Simulation summary

r2SCAN gives Pt5Ge (C2/m) a cell volume per atom of 15.3 Å^3/atom. Experimentally, DyCu(TeO3)2Cl (P21/c) has a volume of 16.48 Å³/atom (293 K, diffraction). r2SCAN+U gives DyCu(TeO3)2Cl (P2_1/c) a cell volume per atom of 16.5 Å^3/atom. r2SCAN gives Nb$_{12}$PdIn$_3$ (Pmmm, No. 47) a cell volume per atom of 18.3 Å^3/atom. r2SCAN predicts that Ca$_2$Pt$_4$ZnSi$_3$ (P$\bar{4}$m2, No. 115) has a cell volume per atom of 17.6 Å^3/atom. r2SCAN+rVV10 predicts that C$_{14}$H$_{16}$CuN$_6$S$_2$ (Cmc2$_1$, No. 36) has a cell volume per atom of 10.5 Å^3/atom. r2SCAN predicts that La$_2$Ir$_4$AlSn$_3$ (P$\bar{4}$m2, No. 115) has a cell volume per atom of 21.2 Å^3/atom. r2SCAN+rVV10 gives C$_{12}$H$_{13}$N$_3$O$_2$S (P$\bar{1}$, No. 2) a cell volume per atom of 9.4 Å^3/atom. r2SCAN gives TaVB$_2$ (Amm2, No. 38) a cell volume per atom of 10.2 Å^3/atom. r2SCAN predicts that Rb2UZrO6 (Fm-3m) has a cell volume per atom of 15.1 Å^3/atom. r2SCAN gives YScMgGa (F$\bar{4}$3m, No. 216) a cell volume per atom of 22.3 Å^3/atom. r2SCAN gives MnNi15As4 (P4/mmm) a cell volume per atom of 11.3 Å^3/atom. In the lab, ThS2 (Pnma) shows a volume of 22.29 Å³/atom (diffraction). r2SCAN predicts that ThS2 (Fm-3m) has a cell volume per atom of 24.8 Å^3/atom. r2SCAN predicts that LaTa$_2$Fe$_9$ (R$\bar{3}$m, No. 166) has a cell volume per atom of 14.3 Å^3/atom. r2SCAN predicts that Ca$_2$CuPdN$_2$ (Pmmm, No. 47) has a cell volume per atom of 15.9 Å^3/atom. r2SCAN+U gives RbNiCrF$_6$ (P312, No. 149) a cell volume per atom of 16.1 Å^3/atom. r2SCAN gives TiW$_8$ (I4/mmm, No. 139) a cell volume per atom of 15.9 Å^3/atom.